orthorhombic MgSiPBi (I2_12_12_1) / hybrid DFT (HSE06) / mean atomic volume 25.9 Å³ per atom
orthorhombic NiGe (nickel germanide) (Pmmn) / PET-MAD-S 1.6 (machine-learned potential) (remark: without LO-TO splitting) / highest phonon wavenumber at q = 0 (without LO–TO splitting) 257 cm^-1
tetragonal YFe2Ga2C (P4/mmm), +1.5% isotropic strain within the (001) plane / DFT (r2SCAN) / lowest Γ-point phonon frequency excluding acoustic modes (imaginary reported as negative) 133.9 cm^-1
tetragonal In2SnS (I-42d), uniaxial strain ε = +0.75% along [110] / DFT (r2SCAN) / energy difference ΔE with respect to the unstrained lattice 0.291 meV atom⁻¹ / uniaxial stress σ (positive in tension) 0.398 GPa
monoclinic BeMg3Te4 (Cm) / r2SCANh / calculated band gap Eg 3.33 eV
NaLiZnSe2 (P3m1) / DSH / calculated band gap Eg 2.83 eV
trigonal Pt3Ge2 (P-3m1) / optB88-vdW / E_f -0.30 eV/atom
tetragonal Pt (platinum) (I4/mmm) / GFN1-xTB (tight binding) / energy relative to the face-centred cubic (fcc) structure -44.03 meV atom⁻¹
V4AuSnC2 (P-6m2) / DFT (PBEsol) / mean atomic volume 12.6 Å³ per atom
Ca3Nb2O8 (R-3m) / r2SCAN+rVV10 (remark: doubtful) / hole effective mass (harmonic mean over directions) 1.875 m0
tetragonal ordered Ba0.5Sr0.5CdSi0.75Ge0.25 (I4mm), cell parameters taken from Ba2Sr2Mg4Si3Ge / DFT (PBEsol) / lowest Γ-point phonon frequency excluding acoustic modes (imaginary reported as negative) 64.47 cm^-1
MgTa2O6 (P42/mnm), -0.8% uniaxial strain along [110] / hybrid DFT (HSE06) / lattice parameter a 4.703 Å / c-axis length 9.209 Å / ρ 7.862 g/cm3 / mean distance to the closest neighbouring atom 1.986 Å / shortest Mg–neighbor distance in the first coordination shell 2.058 Å / maximum first-shell bond length around magnesium 2.114 Å [observed: unstrained MgTa2O6 (trirutile, P42/mnm): a = 4.713, c = 9.187 Å]
rhombohedral Ca2Ga4SO7 (R3m) / DFT (r2SCAN) / ρ 4.806 g/cm3 / mean distance to the closest neighbouring atom 2.047 Å / lattice parameter a 6.289 Å / c-axis length 15.22 Å / mean first-shell distance at the Ga site 2.049 Å
trigonal Pb3Zr2TiO9 (P3m1) / DFT (PBEsol) (remark: without LO-TO splitting) / highest phonon wavenumber at q = 0 (without LO–TO splitting) 786 cm^-1
tetragonal TiRhZn (P4mm) / hybrid DFT (HSE06) / E_f -0.67 eV/atom
orthorhombic Be4SO3 (Amm2) / MACE-MPA-0 (machine-learned potential) / bulk modulus K 152 GPa
Rh3Ga (Pm-3m) / hybrid DFT (HSE06) / bulk modulus K 241 GPa
rhombohedral ordered Mg0.5Zn0.5Ga2O4 (R3m) / DFT (PBEsol) / Hill-averaged shear modulus GH 84.12 GPa / E_Hill 218.9 GPa / elastic stiffness c11 323.1 GPa / elastic stiffness c12 130.6 GPa / elastic stiffness c13 108.2 GPa
cubic HfAuAl (F-43m) / SCAN / hole effective mass (harmonic mean over directions) 1.015 m0
monoclinic C3BrN (P2_1/m), pressure: 2 GPa / r2SCAN+D3(BJ) / lowest Γ-point phonon frequency excluding acoustic modes (imaginary reported as negative) 54.57 cm^-1
orthorhombic Li3Sb (lithium antimonide) (Immm) / DFT (PBEsol) / mean atomic volume 17.1 Å³ per atom [observed: Li3Sb (Fm-3m): volume 17.64 Å³/atom (diffraction)]
orthorhombic Zr5Cr (Cmmm) / hybrid DFT (HSE06) / calculated band gap Eg 0.00 eV
tetragonal AgZn2GaO4 (I-42m) / SevenNet-0 (machine-learned potential) / mean atomic volume 13.2 Å³ per atom
cubic AgCu (Pm-3m), cell parameters taken from PdCu / PBEsol+SOC / D(E) averaged from about 0.2 eV below to about 0.2 eV above EF 0.292 states/eV per atom
anatase (titanium dioxide), uniaxial strain ε = +1.6% along [001] / GFN1-xTB (tight binding) / lowest Γ-point phonon frequency excluding acoustic modes (imaginary reported as negative) -99.86 cm^-1
cubic Pd2AgZn (Fm-3m), pressure: 16 GPa / BEEF-vdW (remark: without LO-TO splitting) / highest phonon wavenumber at q = 0 (without LO–TO splitting) 223 cm^-1
tetragonal Ca2BeN2 (I4/mmm) / LAK / mean atomic volume 14.7 Å³ per atom
monoclinic WGeSi (C2/c) / PET-OMat-S (machine-learned potential) (remark: without LO-TO splitting) / highest phonon wavenumber at q = 0 (without LO–TO splitting) 355 cm^-1
KNa2InCl6 (R-3) / MGGAC (remark: doubtful) / hole effective mass (harmonic mean over directions) 5.107 m0
CdIn2HfO6 (R3) / DFT (PBEsol) / E_f -2.05 eV/atom
cubic Mg3FeO4 (Pm-3m) / DFT (PBEsol) (remark: not the ground state) / magnetization M 0.00 μ_B/atom
orthorhombic ordered ZrBr2.5Cl0.5 (Amm2) / rVV10 / mean atomic volume 30.1 Å³ per atom